Simulation summary

trigonal NiPt$_{3}$Cu$_{8}$ in P$\bar{3}$m1, trigonal
functional: PET-OMat-S (machine-learned potential)
bulk modulus: 169 GPa

ZrTiIr in Imma
functional: vdW-DF2
density of states within about 0.2 eV of the Fermi level: 0.818 states/eV per atom

cubic Cu$_{6}$BSn$_{2}$ in Fm$\bar{3}$m, cubic
functional: BLYP
remark: doubtful
density of states within about 0.2 eV of the Fermi level: 0.335 states/eV per atom

tetragonal Cs$_{2}$CaMgAs$_{2}$ in P$\bar{4}$m2, tetragonal
functional: r²SCAN
remark: without LO-TO splitting
highest zone-center phonon frequency: 245 cm⁻¹

HfNb3Zn4 in I4/mmm
functional: vdW-DF-cx
remark: without LO-TO splitting
highest zone-center phonon frequency: 257 cm⁻¹

ScWF6 in Fm-3m
functional: GGA-PBEsol
calculated band gap: 0.00 eV

monoclinic AuAlS$_{2}$ in C2/c, monoclinic
functional: GGA-PBEsol
bulk modulus: 84 GPa

Ti2RuMoC4 in No. 10
functional: GGA-PBEsol
lowest optical phonon at the zone centre (negative if imaginary): -164.5 cm⁻¹

tetragonal TiPt$_{6}$Pd in P4/mmm, tetragonal, ε$_{biax}$ = +2% in the (001) plane, all other strains zero
functional: GGA-PBEsol
density of states within about 0.2 eV of the Fermi level: 0.972 states/eV per atom
energy relative to the unstrained cell: 20.01 meV/atom
mean in-plane stress, positive in tension: 10.13 GPa

MAX-phase Nb$_{2}$GaC, (0001) in-plane biaxial strain of +1.5%
functional: HISS
volume: 14.4 Å³ per atom

orthorhombic TaVSi in Imma, orthorhombic
functional: r²SCAN
electron-phonon coupling constant λ: 0.441
electrons' mean free path at 300 K: 3.764 nm

cubic Mg$_{2}$LaAg in F$\bar{4}$3m, cubic
functional: GGA-PBEsol
volume: 23.6 Å³ per atom

cubic Hf$_{2}$IrCu in Fm$\bar{3}$m, cubic
functional: AM05
density of states within about 0.2 eV of the Fermi level: 0.672 states/eV per atom
mean Fermi velocity: 4.213 10⁵ m/s

hexagonal La$_{2}$PdCuGe$_{2}$ in P$\bar{6}$m2, hexagonal, under uniaxial strain of +2.4% in the [1$\bar{1}$00] direction
functional: HISS
density of states within about 0.2 eV of the Fermi level: 0.332 states/eV per atom
energy relative to the unstrained cell: 4.335 meV/atom
uniaxial stress, positive in tension: 2.677 GPa

monoclinic TlSeS in P2$_{1}$/c, monoclinic
functional: r²SCAN
static dielectric constant: 16.7

tetragonal ordered Mg$_{0.2}$Zn$_{0.8}$S$_{0.2}$Se$_{0.8}$ in I$\bar{4}$m2, tetragonal, with the lattice vectors of CdZn$_{4}$SSe$_{4}$
functional: r²SCAN
calculated smallest direct gap: 2.130 eV

Zr3AgZn2 in P4/mmm
functional: MACE-MPA-0 (machine-learned potential)
remark: without LO-TO splitting
highest zone-center phonon frequency: 177 cm⁻¹

hexagonal SrTe in P6$_{3}$/mmc, hexagonal, under uniaxial strain of -1.2% in the [11$\bar{2}$0] direction
functional: HSE
calculated smallest direct gap: 2.831 eV
experiment: unstrained SrTe (Fm-3m): smallest direct gap 3.6 eV (optical spectroscopy)

tetragonal LiAgGa$_{2}$S$_{4}$ in I$\bar{4}$2m, tetragonal
functional: PBE0
calculated band gap: 3.30 eV

tetragonal ordered Ta$_{0.5}$Nb$_{0.5}$Co$_{3}$Al$_{2}$ in I4/mmm, tetragonal, (001) in-plane biaxial strain of -1.5%
functional: HSEsol
volume: 11.5 Å³ per atom

monoclinic SnWPt$_{2}$S$_{4}$Se$_{4}$ in C2/m, monoclinic
functional: rVV10
formation energy: -0.43 eV per atom

hexagonal V$_{4}$GaC$_{2}$As in P$\bar{6}$m2, hexagonal
functional: PET-OMAD-S (machine-learned potential)
volume: 11.6 Å³ per atom

cubic WMnRuAl in F$\bar{4}$3m, cubic
functional: HSE
lowest optical phonon at the zone centre (negative if imaginary): 164.7 cm⁻¹

cubic MgYCu$_{4}$ in F$\bar{4}$3m, cubic
functional: GGA-PBEsol
lowest optical phonon at the zone centre (negative if imaginary): 127.0 cm⁻¹